First-principles data

As measured, B2BaBe2O6 (Fddd) has a volume of 10.89 Å³/atom (diffraction). B2BaBe2O6 [No. 12] was studied in r2SCAN, where its atomic volume equals 11 A^3/atom.
In the lab, C (R-3m) shows a volume of 8.74 Å³/atom (diffraction). rhombohedral graphite (C) [R-3m] was studied in r²SCAN+rVV10, where its atomic volume equals 9 A^3/atom.